| Compound | Space group | Case | Functional | Remark | Result | experiment |
|---|---|---|---|---|---|---|
| anti-CdCl2-type Y2C | - | (0001) in-plane biaxial strain of +0.8% | HSE12s | - | calculated band gap Eg 0.00 eV | unstrained Y2C (R-3m): band gap 0 eV (metallic, no gap) |
| B3 MgS | - | - | PET-MAD-S 1.6 (machine-learned potential) | - | atomic volume 22.7 Å³ per atom | MgS (Fm-3m): volume 17.61 Å³/atom (diffraction) |
| ordered AlTeBr0.25Cl0.25I0.5 | P1, triclinic | - | GW (G₀W₀@r2SCAN) | - | calculated band gap Eg 3.54 eV | - |
| ordered In0.5Ga0.25Al0.25P | Cm, monoclinic | - | evGW0@r2SCAN | - | calculated band gap Eg 2.12 eV | In0.5Ga0.25Al0.25P (alloy, F-43m): band gap 2.25 eV (disordered alloy, at direct-indirect crossover composition) |
| Ti3AlC | Pm-3m, cubic | (001) biaxial strain, ε∥ = +2.4%, ε⊥ = 0 | HSE06 | - | calculated band gap Eg 0.00 eV | - |
| ordered CdSe0.6Te0.4 | Imm2, orthorhombic | - | r²SCAN | without LO-TO splitting | highest-frequency Γ mode without LO–TO splitting 189 1/cm | - |
| ZrNi6Al | P4/mmm, tetragonal | (110) in-plane biaxial strain of -1.5% | PBEsol | - | density of states N(E) averaged over approximately EF ± 0.2 eV 0.719 states/eV per atom; E_strained − E_unstrained 5.758 meV atom⁻¹; mean biaxial stress (tension positive) -5.380 GPa | - |
| AgCuZnSiSe4 | I-4, tetragonal | - | r²SCAN | - | calculated band gap Eg 1.12 eV | - |
| ordered In0.5Al0.5P0.25Sb0.75 | P3m1, trigonal | - | PBEsol | - | formation energy -0.12 eV per atom | - |
| Ca4AuZn | P4/mmm, tetragonal | - | HSE06 | - | calculated band gap Eg 0.00 eV | - |
| ordered Mg0.75Zn0.25Se | R-3m, rhombohedral | - | optB86b-vdW | - | formation energy -1.08 eV per atom | - |
| ordered Mg0.25Cd0.75Se0.25Te0.75 | R3m, rhombohedral | - | SevenNet-0 (machine-learned potential) | - | lowest zone-center optical phonon frequency (negative if imaginary) 24.68 1/cm | - |
| TaMo3 | P4/nmm, tetragonal | - | PBEsol | - | ρph(300 K) in the ab plane 4.458 micro-ohm cm; c-axis electron-phonon resistivity at 300 K 5.314 micro-ohm cm; electron-phonon interaction constant lambda 0.215; electronic mean free path at T = 300 K 21.65 nm | - |
| Y2Rh3Ge | R-3m, rhombohedral | - | r2SCAN+SOC | - | density of states N(E) averaged over approximately EF ± 0.2 eV 0.523 states/eV per atom | - |
| PdMn8 | I4/mmm, tetragonal | - | PET-OMat-S (machine-learned potential) | - | lowest zone-center optical phonon frequency (negative if imaginary) 90.83 1/cm | - |
| SrPt6B2 | P6/mmm | - | vdW-DF-cx | doubtful: it includes the strain energy of another functional's geometry | formation energy -0.50 eV per atom | - |